[DFT-PBE] TaRuN2 [P-6], at 1.5 GPa: atomic volume = 11.1 Å³/atom
[revPBE] tetragonal ordered Zr0.2Ti0.8N [I4/m, tetragonal], +2% biaxial (001) strain at constant perpendicular cell length: density of states within about 0.2 eV of the Fermi energy = 0.459 states/eV per atom
[DFT (LDA)] LaCrGe3 [P63/mmc], -2% biaxial strain in the (0001) plane: calculated band-gap energy = 0.00 eV [experimental value: unstrained LaCrGe3 (hexagonal, P63/mmc): band gap = 0 eV (metallic, no gap)]
[DFT-PBEsol] L10 NiFe: net magnetic moment μ = 1.60 μB per atom [experimental value: Fe0.5Ni0.5 (alloy, Fm-3m): saturation moment per atom = 1.65 μB (magnetisation)]
[SevenNet-l3i5 (machine-learned potential)] CuO [P42/mmc], -2.4% biaxial strain in the (001) plane: atomic volume = 10.8 Å³/atom [experimental value: unstrained CuO (C2/c): volume = 10.13 Å³/atom (diffraction)]
[revTPSS] cubic perovskite lead metastannate: atomic volume = 13.6 Å³/atom [experimental value: PbSnO3 (Fd-3m): volume = 15.39 Å³/atom (diffraction)]
[BLYP] hexagonal lithium disulfide [P63/mmc, hexagonal]: harmonic mean of the directional hole effective masses = 1.099 m_0
[revPBE] trigonal SnSi5 [P3m1, trigonal] (remark: doubtful: it includes the strain energy of another functional's geometry): enthalpy of formation = 0.12 eV atom⁻¹
[DFT-PBE] tetragonal ordered AlAs0.5Sb0.5 [P-4m2, tetragonal], uniaxially strained by +2% along [110]: atomic volume = 27.1 Å³/atom
[rSCAN] rhombohedral BaTiO3 [R3m]: calculated min. direct gap = 3.157 eV [experimental value: BaTiO3 (P4mm): smallest direct gap = 3.05 eV (298 K, optical absorption)]
[GLLB-SC] trigonal ordered In0.5Al0.5N [P3m1, trigonal], uniaxially strained by -3% along [0001]: calculated band-gap energy = 2.33 eV [experimental value: In0.5Al0.5N (alloy, wurtzite, P63mc): optical gap = 2.56 eV (film, sputtered on sapphire, degenerate n-type 10^20-10^21 cm-3, Burstein-Moss shifted)]
[DFT-PBEsol] monoclinic ordered PdGe0.5Si0.5 [P21, monoclinic], (100)-plane biaxial strain: +1.5%: cell length a = 4.869 angstrom, lattice constant b = 4.776 angstrom, c-axis lattice parameter = 5.230 angstrom, density ρ = 8.607 g cm⁻³, mean nearest-neighbour (NN) spacing = 2.488 angstrom, minimum distance from Pd to its nearest neighbors = 2.447 angstrom